| crystal | symmetry | case | observed | method | remark | calculated smallest direct gap [eV] |
|---|---|---|---|---|---|---|
| wurtzite GaP | P63mc | (10-10) surface, 10.1 Å film | GaP (wurtzite, P63mc): band gap 2.13 eV (nanostructure, 4 K) | DFT-PBE | - | 1.521 |
| rhombohedral AsSbSeTe2 | R3m | - | - | HSE06@PBE | doubtful: the step to a band edge, which was taken from another method's bands, may not hold here | 0.279 |
| PbCdTe2 | R3m | - | - | PBE0@PBE | - | 1.438 |
| AlAs (aluminum arsenide) | - | (110) film, about 14 Å thick, with Sb for the outermost As | - | DFT-HSE06 | - | 1.651 |
| high-temperature clinoenstatite (magnesium metasilicate) | C2/c | (001) slab, 7.4 Å film | bulk MgSiO3 (enstatite, Pbca): band gap 8.8 eV (300 K, normal-incidence specular reflectance) | DFT-PBEsol | - | 3.246 |
| monoclinic SnGe2Te3 | Cm | (010) slab, 8.5 Å film | - | HSE06@PBE | - | 0.957 |
| 1T-platinum diselenide | P-3m1 | sheet, 1 layer | - | DFT (LDA) | - | 1.549 |
| trigonal ordered InAs0.5Sb0.5 | P3m1 | (11-20) slab, 9.0 Å film | InAs0.5Sb0.5 (alloy, zinc blende, F-43m): band gap 0.11 eV (film, 5 K, magneto-infrared transmission) | DFT-HSE06 | - | 1.411 |
| geikielite (magnesium titanate) | R-3 | (11-20) slab, 7.6 Å film | bulk MgTiO3 (R-3): band gap 3.7 eV (298 K) | DFT-PBEsol | - | 2.893 |
| In3Ga2As5 | Imm2 | (100) surface, 6.3 Å film | - | DFT-PBEsol | - | 0.570 |
| orthorhombic ordered W0.5Mo0.5O3 | Amm2 | - | - | DFT-PBE | - | 0.952 |
| rhombohedral CaPbS2 | R-3m | - | - | HSE06@PBE | - | 2.352 |
| orthorhombic CaTiO3 | Pnma | (001) surface, 10.7 Å film | bulk CaTiO3 (orthorhombic perovskite, Pnma): smallest direct gap 3.5 eV (Gamma-Gamma, approximate) | DFT-r2SCAN | - | 3.190 |
| orthorhombic ordered Sc0.5Al0.5N | Pna21 | (010) slab, 3.4 Å film | - | DFT (LDA) | - | 2.305 |
| rhombohedral ordered Ga0.4Al0.6As | R3m | (11-20) slab, 6.1 Å film | - | DFT (LDA) | - | 0.437 |
| BiF3 | Pnma | (100) surface, 9.8 Å film | - | DFT-HSE06 | - | 5.843 |
| rhombohedral TiSiC2 | R3m | (11-20) slab, 6.4 Å film | - | DFT-PBE | - | 0.859 |
| wurtzite gallium antimonide | P63mc | (10-10) slab, 3.7 Å film | GaSb (P63mc): band gap 0.84 eV (nanostructure, monochromated valence EELS onset) | GLLB-SC | - | 2.344 |
| AlB2N2P | Imm2 | (100) surface, 5.3 Å film | - | PBE+D3 | - | 0.738 |
| anatase HfO2 | I41/amd | - | HfO2 (monoclinic, P21/c): smallest direct gap 5.61 eV (powder, 300 K, diffuse reflectance) | HSE06@PBE | - | 6.560 |
| rhombohedral CdSnAs2 (cadmium tin arsenide) | R-3m | (11-20) slab, 4.0 Å film | bulk CdSnAs2 (chalcopyrite, I-42d): band gap 0.26 eV (0 K) | DFT (LDA) | - | 1.409 |
| hexagonal ordered InSe0.5S0.5 | P63mc | - | - | HSE06@PBE | - | 1.250 |
| Tl2O | R-3m | sheet, 4 layers | - | DFT (LDA) | - | 0.721 |
| monoclinic BeHgZnTe3 | Cm | - | - | LAK | - | 1.453 |
| tetragonal Ge2CO2 | I-4m2 | sheet, 3 layers | - | HSE06@PBE | - | 2.846 |
| 4H-germanium | - | (0001) slab, 19.7 Å film, hydrogen-capped | - | PBE0 | - | 1.408 |
| PbSnSe2 | R-3m | - | - | DFT-r2SCAN | doubtful: the gap is so narrow that the bands may be crossed or inverted | 0.093 |
| rhombohedral germanium telluride | - | (11-20) slab, 10.4 Å film | - | HSE06@PBE | - | 1.188 |
| orthorhombic HfGeTe4 | Cmc21 | (110) slab, 11.5 Å film | - | HSE06@PBE | - | 1.132 |
| rhombohedral ordered Mg0.5Cd0.5Te | R3m | (11-20) slab, 6.9 Å film | - | DFT-HSE06 | - | 2.712 |
| orthorhombic GaNbO4 (gallium niobate) | Cmmm | (010) slab, 10.0 Å film | - | DFT-PBEsol | - | 1.673 |
| monoclinic In6Se5S | Cm | sheet, 2 layers | - | PBE+D3(BJ) | - | 1.143 |